DFT results

[hybrid DFT (HSE06)] Sc2Te3 [I4_1md, No. 109]: conduction-band effective mass = 2.75 m₀
[r2SCAN+rVV10] NpO2F2, sheet, two layers, parallel, O over O (remark: doubtful): theoretical band-gap energy = 0.00 eV
[MACE-MPA-0 (machine-learned potential)] FeCo2Ga [Fm-3m]: ΔH_f = -0.23 eV atom⁻¹; vs expt.: formation enthalpy = -103 kJ/mol (give or take 0.027, at 298 K, by direct synthesis calorimetry)
[DFT-PBEsol] FrCsPtH2 [P4/nmm, No. 129], 4/4 superlattice: volume = 25.4 Å³ per atom
[PET-MAD-S 1.6 (machine-learned potential)] Sc3Pt2 [P-3m1, No. 164]: volume = 20.3 Å³ per atom
[DFT (r2SCAN)] NaCuMnTe2 [P3m1, No. 156]: ΔH_f = -0.61 eV atom⁻¹
[BEEF-vdW] CuIrAl4 [P4/mmm], 1 + 1 superlattice: electronic DOS in a window of about ±0.4 eV centered on the Fermi energy = 0.427 states/eV per atom
[MACE-MPA-0 (machine-learned potential)] PtRhIn4 [P4/mmm], 1 + 1 superlattice: volume = 22.3 Å³ per atom
[DFT-PBEsol] CoRuCuAl2 [P4mm, No. 99], 1/1 superlattice: ΔH_f = -0.35 eV atom⁻¹
[BEEF-vdW] Zr2Sn2S5Se2Te [P3m1], 2 + 2 superlattice (remark: doubtful: it includes the strain energy of another functional's geometry): ΔH_f = -0.87 eV atom⁻¹
[DFT-PBEsol] TaNbN2 [Pbcm], 2 + 2 superlattice: ΔH_f = -1.29 eV atom⁻¹
[DFT (r2SCAN)] rock-salt InAs [Fm-3m, No. 225]: Poisson's ratio from the Hill-averaged bulk and shear moduli = 0.302, longitudinal sound speed in the polycrystalline material = 4.112 km s⁻¹, S-wave velocity of the polycrystalline material = 2.191 km s⁻¹, Debye characteristic temperature from elastic data = 256.3 K; vs expt.: InAs (F-43m): Poisson's ratio = 0.3, longitudinal speed of sound = 4.28 km/s, transverse speed of sound = 2.35 km/s; InAs (zinc blende, F-43m): Debye temperature = 247 K
[r2SCANh] ZnHg2SSe2 [Cmc2_1, No. 36]: theoretical band-gap energy = 0.73 eV
[MACE-MPA-0 (machine-learned potential)] HfZrAl3 [Cc], 2 + 2 superlattice: volume = 18.3 Å³ per atom
[DFT (r2SCAN)] Nb3Rh [Pm-3n, No. 223]: ΔH_f = -0.32 eV atom⁻¹
[SevenNet-l3i5 (machine-learned potential)] BaInSnH [P3m1]: VRH shear modulus G = 12.93 GPa, VRH-averaged elastic modulus E = 34.31 GPa, C11 = 60.73 GPa, C12 = 30.19 GPa, C13 = 22.31 GPa, C33 = 37.69 GPa
[HSE12+SOC] Hf2AgN [P6_3/mmc, No. 194]: theoretical band-gap energy = 0.00 eV
[DFT-PBEsol] InGa3PNAs2 [Pmm2, No. 25], 1/1 superlattice: electronic DOS in a window of about ±0.4 eV centered on the Fermi energy = 0.094 states/eV per atom
[DFT-PBEsol] CsZnP [P6_3/mmc, No. 194]: conduction-band effective mass = 0.32 m₀
[PBEsol+DMFT] MnAl2Ge [P6_3/mmc, No. 194]: maximum long-time d-shell magnetic moment in the paramagnetic phase = 0.314 μB, maximum instantaneous local moment of a d shell = 1.901 μB, effective mass enhancement = 1.319
[DFT (r2SCAN)] GeScBiS2Te2 [Pmm2, No. 25], 2/2 superlattice (remark: doubtful): electronic DOS in a window of about ±0.4 eV centered on the Fermi energy = 0.080 states/eV per atom
[TPSS] ordered Hf0.5Ti0.5W2N [P2_1/m, No. 11], 2/2 superlattice: electronic DOS in a window of about ±0.4 eV centered on the Fermi energy = 0.569 states/eV per atom
[MACE-MPA-0 (machine-learned potential)] TaTiSi2 [Pmc2_1, No. 26], 2/2 superlattice: ΔH_f = -0.62 eV atom⁻¹
[DFT (r2SCAN)] ordered KSn0.5Ge0.5As0.5Sb0.25P0.25 [Pm, No. 6], 2/2 superlattice: volume = 30.2 Å³ per atom